Simulation summary

DFT-LDA predicts that rhombohedral La<sub>3</sub>YO<sub>6</sub> (#148) ((0001) biaxial strain, ε = -3%) (remark: doubtful) has a directionally averaged hole effective mass (harmonic mean) of 4.833 m_e. RPBE gives TaNbC2 (P3m1) (remark: doubtful: it includes the strain energy of another functional's geometry) a formation energy from the elements of -0.64 eV/atom. MACE-MPA-0 (machine-learned potential) predicts that cubic Pb2TiReO6 (Fm-3m) has a polycrystalline longitudinal sound velocity of 4.998 km s⁻¹, a polycrystalline shear wave velocity of 2.354 km s⁻¹ and a Debye temperature (elastic) of 335.4 K. In experiments on unstrained BaAg2As2 (I4/mmm), a = 4.603, c = 10.867 Å (295 K, diffraction). DFT (PBEsol) gives tetragonal BaAg<sub>2</sub>As<sub>2</sub> (#139) (under uniaxial strain of +1.5% in the [100] direction) a lattice parameter c of 11.13 angstrom, a D<sub>calc</sub> of 7.330 g/cc, an average nearest-neighbour interatomic distance of 2.816 angstrom, a distance from arsenic to the closest atom in its first coordination shell of 2.621 angstrom, a longest As–X distance (X = first-shell neighbor) of 2.709 angstrom and an avg. transverse strain ε<sub>T</sub> of -0.443 %. DFT (PBEsol) predicts that In2GeSiO7 (Cm) (-0.75% biaxial strain in the (001) plane) has a mean atomic volume of 12.4 Å3/atom. GFN1-xTB (tight binding) gives rhombohedral MoRu<sub>11</sub> (#155) a mean atomic volume of 14.5 Å3/atom. MEAM (force field) predicts that tetragonal Fe<sub>13</sub>Mn<sub>3</sub> (#123) has a second-order elastic constant C<sub>44</sub> of 114.9 GPa, an isotropic Poisson ratio (VRH) of 0.287, a polycrystalline longitudinal sound velocity of 5.931 km s⁻¹, a polycrystalline shear wave velocity of 3.244 km s⁻¹ and a Debye temperature (elastic) of 472.7 K. PW91 predicts that cubic CsO<sub>4</sub>Cl (#216) (remark: without LO-TO splitting) has a highest Γ-point phonon frequency of 996 cm⁻¹.